| formula | space group | case | functional | result | observed |
|---|---|---|---|---|---|
| Ba2CrNpO6 | P4/mmm | - | PET-OMat, harmonic (on a structure that the potential relaxed and DFT didn't) | lowest Γ-point optical phonon frequency from a machine-learned potential (negative if imaginary) 84 1/cm; maximum phonon frequency at Γ from a machine-learned interatomic potential (no NAC) 615 1/cm; lowest phonon frequency at cell-doubling wavevectors from a machine-learning potential (negative if imaginary) -112 1/cm; most negative phonon frequency (MLIP, 0 if no imaginary modes) -112 1/cm; maximum phonon frequency (machine-learning potential) 625 1/cm | - |
| MnF3 | C2/m | - | PET-OMat, harmonic (on a structure that the potential relaxed and DFT didn't) | lowest Γ-point optical phonon frequency from a machine-learned potential (negative if imaginary) 82 1/cm; maximum phonon frequency at Γ from a machine-learned interatomic potential (no NAC) 658 1/cm; lowest phonon frequency at cell-doubling wavevectors from a machine-learning potential (negative if imaginary) 52 1/cm; most negative phonon frequency (MLIP, 0 if no imaginary modes) 0 1/cm; maximum phonon frequency (machine-learning potential) 690 1/cm; first moment of the normalised phonon DOS from a machine-learned potential 275 1/cm | - |
| YNbN2I2 | P2/c | - | PET-MAD, harmonic (on a structure that the potential relaxed and DFT didn't) | lowest Γ-point optical phonon frequency from a machine-learned potential (negative if imaginary) 26 1/cm; maximum phonon frequency at Γ from a machine-learned interatomic potential (no NAC) 751 1/cm; lowest phonon frequency at cell-doubling wavevectors from a machine-learning potential (negative if imaginary) -25 1/cm; most negative phonon frequency (MLIP, 0 if no imaginary modes) -25 1/cm; maximum phonon frequency (machine-learning potential) 755 1/cm | - |
| vacancy-ordered double perovskite Cs2PtI6 | - | element: Cs | a learned potential, harmonic, on a structure that the potential relaxed and DFT didn't | lowest Γ-point optical phonon frequency from a machine-learned potential (negative if imaginary) 30 1/cm; maximum phonon frequency at Γ from a machine-learned interatomic potential (no NAC) 190 1/cm; lowest phonon frequency at cell-doubling wavevectors from a machine-learning potential (negative if imaginary) 21 1/cm; most negative phonon frequency (MLIP, 0 if no imaginary modes) 0 1/cm; maximum phonon frequency (machine-learning potential) 191 1/cm; first moment of the normalised phonon DOS from a machine-learned potential 82 1/cm | highest zone-centre phonon 180 cm⁻¹ (powder, far-infrared ATR-FTIR) |
| Mg3SbAs | P63/mmc | - | PET-MAD, harmonic (on a structure that the potential relaxed and DFT didn't) | lowest Γ-point optical phonon frequency from a machine-learned potential (negative if imaginary) -38 1/cm; maximum phonon frequency at Γ from a machine-learned interatomic potential (no NAC) 353 1/cm; lowest phonon frequency at cell-doubling wavevectors from a machine-learning potential (negative if imaginary) -56 1/cm; most negative phonon frequency (MLIP, 0 if no imaginary modes) -59 1/cm; maximum phonon frequency (machine-learning potential) 353 1/cm | - |
| Ni2Te | R-3m | - | PET-MAD, harmonic (on a structure that the potential relaxed and DFT didn't) | lowest Γ-point optical phonon frequency from a machine-learned potential (negative if imaginary) 59 1/cm; maximum phonon frequency at Γ from a machine-learned interatomic potential (no NAC) 266 1/cm; lowest phonon frequency at cell-doubling wavevectors from a machine-learning potential (negative if imaginary) -30 1/cm; most negative phonon frequency (MLIP, 0 if no imaginary modes) -30 1/cm; maximum phonon frequency (machine-learning potential) 272 1/cm | - |
| ThTc2Ru2B4 | P4_2 | element: Th | PET-MAD, harmonic (on a structure that the potential relaxed and DFT didn't) | lowest Γ-point optical phonon frequency from a machine-learned potential (negative if imaginary) 44 1/cm; maximum phonon frequency at Γ from a machine-learned interatomic potential (no NAC) 704 1/cm; lowest phonon frequency at cell-doubling wavevectors from a machine-learning potential (negative if imaginary) 44 1/cm; most negative phonon frequency (MLIP, 0 if no imaginary modes) 0 1/cm; maximum phonon frequency (machine-learning potential) 715 1/cm; first moment of the normalised phonon DOS from a machine-learned potential 309 1/cm | - |
| KAgSe | P4/nmm | element: Ag | PET-MAD, harmonic (on a structure that the potential relaxed and DFT didn't) | lowest Γ-point optical phonon frequency from a machine-learned potential (negative if imaginary) 51 1/cm; maximum phonon frequency at Γ from a machine-learned interatomic potential (no NAC) 140 1/cm; lowest phonon frequency at cell-doubling wavevectors from a machine-learning potential (negative if imaginary) 23 1/cm; most negative phonon frequency (MLIP, 0 if no imaginary modes) 0 1/cm; maximum phonon frequency (machine-learning potential) 167 1/cm; first moment of the normalised phonon DOS from a machine-learned potential 97 1/cm | - |
| Li7U2N6 | Cmmm | - | PET-OMat, harmonic (on a structure that the potential relaxed and DFT didn't) | lowest Γ-point optical phonon frequency from a machine-learned potential (negative if imaginary) 92 1/cm; maximum phonon frequency at Γ from a machine-learned interatomic potential (no NAC) 685 1/cm; lowest phonon frequency at cell-doubling wavevectors from a machine-learning potential (negative if imaginary) 20 1/cm; most negative phonon frequency (MLIP, 0 if no imaginary modes) 0 1/cm; maximum phonon frequency (machine-learning potential) 761 1/cm; first moment of the normalised phonon DOS from a machine-learned potential 332 1/cm | - |
| LiBaBO3 | P6_3/mmc | - | a learned potential, harmonic, on a structure that the potential relaxed and DFT didn't | lowest Γ-point optical phonon frequency from a machine-learned potential (negative if imaginary) -75 1/cm; maximum phonon frequency at Γ from a machine-learned interatomic potential (no NAC) 1290 1/cm; lowest phonon frequency at cell-doubling wavevectors from a machine-learning potential (negative if imaginary) -118 1/cm; most negative phonon frequency (MLIP, 0 if no imaginary modes) -118 1/cm; maximum phonon frequency (machine-learning potential) 1380 1/cm | - |
| Cu3SbS3 | R-3 | - | a learned potential, harmonic, on a structure that the potential relaxed and DFT didn't | lowest Γ-point optical phonon frequency from a machine-learned potential (negative if imaginary) 41 1/cm; maximum phonon frequency at Γ from a machine-learned interatomic potential (no NAC) 355 1/cm; lowest phonon frequency at cell-doubling wavevectors from a machine-learning potential (negative if imaginary) 10 1/cm; most negative phonon frequency (MLIP, 0 if no imaginary modes) 0 1/cm; maximum phonon frequency (machine-learning potential) 363 1/cm; first moment of the normalised phonon DOS from a machine-learned potential 174 1/cm | - |
| LiReMn2H6 | Fm-3m | - | PET-OMat, harmonic (on a structure that the potential relaxed and DFT didn't) | lowest Γ-point optical phonon frequency from a machine-learned potential (negative if imaginary) -595 1/cm; maximum phonon frequency at Γ from a machine-learned interatomic potential (no NAC) 2190 1/cm; lowest phonon frequency at cell-doubling wavevectors from a machine-learning potential (negative if imaginary) -601 1/cm; most negative phonon frequency (MLIP, 0 if no imaginary modes) -601 1/cm; maximum phonon frequency (machine-learning potential) 2190 1/cm | - |